Measurements on BiTaO4 (Pnna) find a volume of 13.72 Å³/atom (diffraction). Within PET-MAD-S 1.6 (machine-learned potential), orthorhombic BiTaO₄ in Cmmm is found to have a V/N of 14.1 A^3/atom. Ca2GaTaO6 in I4/m was studied in SevenNet-l3i5+D3(BJ) (machine-learned potential), where its formation energy equals -2.83 eV per atom. Within MACE-MPA-0 (machine-learned potential), tetragonal CdFe₄P₄S in I4/mmm is found to have a V/N of 18.0 A^3/atom. Within GGA-PBE, trigonal CuGaOTe in P3m1 is found to have a V/N of 19.6 A^3/atom.